| crystal | symmetry | system | functional | remark | result | measured |
|---|---|---|---|---|---|---|
| ZrSi2 | P6_222, no. 180 | - | r²SCAN | - | density of states within about 0.2 eV of the Fermi level 0.387 states/eV per atom | - |
| CoMn2TiO6 | R3 | - | PBEsol | - | largest spin moment on one atom 3.362 μB; Poisson's ratio (Hill average) 0.392; longitudinal speed of sound in a polycrystal 5.587 km/s; transverse speed of sound in a polycrystal 2.356 km/s; elastic Debye temperature 373.6 K | - |
| MgNi2Te3 | P6322 | +0.8% biaxial strain in the (0001) plane | MGGAC | - | calculated band gap 0.00 eV | - |
| Cr3Ta4C7 | R3, no. 146 | 120-degree spin ordering | PBEsol | - | volume 10.0 Å³/atom | - |
| Bi2Rb3Cs3 | P3m1, no. 156 | - | r²SCAN | - | volume 55.2 Å³/atom | - |
| Sn3Sr4O10 | I4/mmm, no. 139 | - | MACE-MPA-0 (machine-learned potential) | - | lowest optical phonon at the zone centre (negative if imaginary) 45.90 cm⁻¹ | - |
| InAl2NSb2 | Cm | - | r²SCAN | - | volume 22.9 Å³/atom | - |
| Al6MnGe2 | P-62m, no. 189 | lattice parameters set to MnAl6Sn2 values | r²SCAN | - | net magnetic moment 0.13 μB/atom | - |
| CoIrSi | P4/nmm, no. 129 | - | r²SCAN | - | density of states within about 0.2 eV of the Fermi level 0.992 states/eV per atom | - |
| Pd3RuGe4 | Pm, no. 6 | +3% isotropic strain within the (001) plane | r²SCAN | - | volume 16.2 Å³/atom | - |
| NbCsCl6 | F-43m, no. 216 | - | PBEsol | doubtful | hole mass (harmonic mean over directions) 2.202 m_e | - |
| NiPd4Co5 | P3m1, no. 156 | - | MS-B86bl | doubtful: it includes the strain energy of another functional's geometry | formation energy 0.05 eV/atom | - |
| GaIn6Sb7 | R3, no. 146 | - | PBEsol | - | lowest optical phonon at the zone centre (negative if imaginary) 44.06 cm⁻¹ | - |
| BaKP | F-43m, no. 216 | - | PBEsol | - | bulk modulus 27 GPa | - |
| LaLu5IrSe2 | Amm2 | - | N12 | - | density of states within about 0.2 eV of the Fermi level 0.729 states/eV per atom | - |
| Rb2GeClBr5 | I4mm, no. 107 | - | PBEsol | - | volume 30.8 Å³/atom | - |
| Li6Pb4TaNbN8 | C2 | - | PET-MAD-S 1.6 (machine-learned potential) | - | shear modulus (Hill average) 26.17 GPa; Young's modulus (Hill average) 66.64 GPa; Poisson's ratio (Hill average) 0.273; longitudinal speed of sound in a polycrystal 3.504 km/s; transverse speed of sound in a polycrystal 1.956 km/s; elastic Debye temperature 261.4 K | - |
| BaHSeI | P6_3mc, no. 186 | - | PBEsol+D3(BJ) | doubtful | mean electron effective mass 0.71 m_e | - |
| Sn2Mn3 | Pnma, no. 62 | +3.6% shear, axes [100] and [010] | PBEsol | - | density of states within about 0.4 eV of the Fermi level 0.935 states/eV per atom; spin polarisation near the Fermi level -6.69 %; largest spin moment on one atom 2.462 μB; energy relative to the unstrained cell 4.201 meV/atom; shear stress 2.392 GPa | unstrained Sn2Mn3 (Pnma): ordered moment = 2.3 μB (powder, for Mn, neutron diffraction at low temperature) |
| Au2Pd6Re | C2/m, no. 12 | +0.5% isotropic strain within the (010) plane | r²SCAN | - | reflectance at 589 nm 68.77 %; refractive index at 589 nm 2.890; extinction coefficient at 589 nm 4.677; refractive index at 193 nm 1.081; extinction coefficient at 193 nm 1.709 | - |
| NaLiZnS2 | P3m1 | - | PBEsol | - | calculated smallest direct gap 1.834 eV | NaLiZnS2 (alloy, P-3m1): band gap = 3.41 eV (UV-Vis transmission) |
| CdZn3SnO6 | R3m | +6.75% shear strain between [1-100] and [0001] | PBEsol | - | energy relative to the unstrained cell 5.705 meV/atom; shear stress 2.171 GPa | - |
| Si5Se6 | C2/m, no. 12 | - | r²SCAN-L | - | calculated band gap 0.00 eV | - |
| SnGeSb4Se8 | - | 2D slab | PBEsol | - | formation energy -0.25 eV/atom | - |
| Nb2S3Te | - | 2D slab | mBEEF | - | density of states within about 0.2 eV of the Fermi level 0.734 states/eV per atom | - |
| HfPdSi | Pnma | -3% biaxial strain in the (001) plane | PBEsol | - | calculated band gap 0.00 eV | - |
| Zn4Ag3CuLi | Imm2, no. 44 | +0.5% isotropic strain within the (010) plane | r²SCAN | - | lattice constant a 3.977 Å; lattice constant b 8.093 Å; lattice constant c 8.257 Å; density 8.191 g/cm³; mean distance to the nearest neighbour 2.617 Å; shortest distance from Li to its first shell of neighbours 2.603 Å | - |
| PbAl4 | P-3m1, no. 164 | - | PBEsol+D3 | - | volume 19.4 Å³/atom | - |
| A15 IrTi3 | - | +2% strain along [001], no Poisson relaxation | MACE-MPA-0 (machine-learned potential) | - | energy relative to the unstrained cell 3.871 meV/atom; uniaxial stress, positive in tension 3.849 GPa | - |
| HgAg4Ge2O7 | Cc, no. 9 | - | MACE-MPA-0+D3(BJ) (machine-learned potential) | - | shear modulus (Hill average) 12.43 GPa; Young's modulus (Hill average) 35.07 GPa; Poisson's ratio (Hill average) 0.410; longitudinal speed of sound in a polycrystal 3.392 km/s; transverse speed of sound in a polycrystal 1.324 km/s; elastic Debye temperature 181.7 K | - |
| B2Al2NP3 | P3m1, no. 156 | - | r²SCAN | doubtful: the result may have an error that comes from the set-up or the analysis | mean distance from the B site to its first shell of neighbours 1.927 Å | - |
| Cu7W | Fm-3m, no. 225 | - | PBEsol | - | density of states within about 0.2 eV of the Fermi level 1.027 states/eV per atom; shear modulus (Hill average) 59.59 GPa; Young's modulus (Hill average) 161.2 GPa; elastic constant C11 222.9 GPa; elastic constant C12 162.5 GPa; elastic constant C44 93.69 GPa | - |